Calculations on the (11-20) facet of ordered HgS0.5Se0.5 (P3m1) (6.4 Å film) with DFT (LDA) yield a calculated smallest direct gap of 1.146 eV.

Calculations on ordered In0.5Al0.5Sb (P3m1) with optB88-vdW (remark: doubtful: the gap is so narrow that the bands may be crossed or inverted) yield a calculated smallest direct gap of 0.092 eV.

Experimentally, bulk LuVO4 (I41/amd) has a band gap of 3.76 eV (optical absorption). Calculations on the (110) facet of zircon lutetium orthovanadate (5.0 Å film) with BLYP yield a calculated smallest direct gap of 3.060 eV.

With HSE06@PBE, we obtain for a free-standing 2D crystal of InBi2SbTe3Se3 (Cm) (1 layer) a calculated smallest direct gap of 1.550 eV.

With DFT-r2SCAN, we obtain for the (010) surface of ZrGeO4 (Cmmm) (13.5 Å film) a calculated smallest direct gap of 1.834 eV.

Calculations on the (11-20) surface of Al3AsSb2 (P3m1) (10.6 Å film) with LAK yield a calculated smallest direct gap of 1.196 eV.

In experiments on HfO2 (P21/c), the smallest direct gap is 5.61 eV (monoclinic, powder, 300 K, diffuse reflectance). Calculations on monoclinic hafnia with WC yield a calculated smallest direct gap of 4.020 eV.

Measurements on bulk Li2GeO3 (Cmc21) find an optical gap of 6.0 eV. Calculations on the (110) surface of Li2GeO3 (Cmc21) (4.8 Å film) with HSE06@PBE yield a calculated smallest direct gap of 5.117 eV.

Calculations on the (11-20) facet of Cd2SnPb2S5 (R3m) (8.0 Å film) with HSE03 yield a calculated smallest direct gap of 1.844 eV.

With DFT (LDA), we obtain for a free-standing 2D crystal of Mg2SiSe6S (R3) (2 layers) (remark: doubtful: the gap is so narrow that the bands may be crossed or inverted) a calculated smallest direct gap of 0.151 eV.

With DFT-PBEsol, we obtain for a slab model of the (110) surface of zinc sulphide (ZnS) (about 10 Å thick, with Te for the outermost S) a calculated smallest direct gap of 1.300 eV.

Calculations on the (010) surface of SiGe2N4 (P21/m) (7.6 Å film) with HSE06@PBE yield a calculated smallest direct gap of 2.270 eV.

Calculations on ordered In0.4Ga0.2Al0.4P (R3m) with DFT (LDA) yield a calculated smallest direct gap of 0.985 eV.

Calculations on the (100) facet of AlIn2As3 (I-4m2) (10.5 Å film) with DFT (LDA) yield a calculated smallest direct gap of 0.750 eV.

Calculations on a free-standing 2D crystal of platinum disulfide (PtS2) (P-3m1) (4 layers) with DFT-HSE06 yield a calculated smallest direct gap of 1.639 eV.

Calculations on the (11-20) surface of In2AlSb3 (P3m1) (9.1 Å film) with HSE06@PBE yield a calculated smallest direct gap of 1.577 eV.

Calculations on the (010) facet of Si2CGe (Cm) (3.5 Å film) with DFT-PBE yield a calculated smallest direct gap of 0.971 eV.

Measurements on bulk CsI (Pm-3m) find a band gap of 6.14 eV (9 K, three-photon spectroscopy). With HSE06@PBE, we obtain for the (110) surface of CsI (Fm-3m) (13.9 Å film) a calculated smallest direct gap of 4.290 eV.

Calculations on AlBN2 (P3m1) with DFT-HSE06 yield a calculated smallest direct gap of 6.428 eV.

Calculations on the (11-20) facet of AgLaO2 (R-3m) (5.7 Å film) with HSE06@PBE yield a calculated smallest direct gap of 3.611 eV.

In experiments on bulk PbSnO3 (Fd-3m), the band gap is 2.8 eV (powder, UV-vis diffuse reflectance). Calculations on the (110) facet of lead metastannate (PbSnO3) (Cmcm) (9.3 Å film) with DFT-r2SCAN yield a calculated smallest direct gap of 2.102 eV.

Calculations on the (110) facet of ordered Sn0.5Si0.5O2 (I4_1/amd) (9.3 Å film) with HSE06@PBE yield a calculated smallest direct gap of 3.396 eV.

Calculations on the (11-20) facet of hexagonal-diamond germanium (P6_3/mmc) (4.0 Å film, hydrogen-capped) with DFT-PBE yield a calculated smallest direct gap of 2.943 eV.

Calculations on the (010) surface of Sb4Se3Te3 (C2/m) (8.3 Å film) with DFT-PBEsol yield a calculated smallest direct gap of 0.876 eV.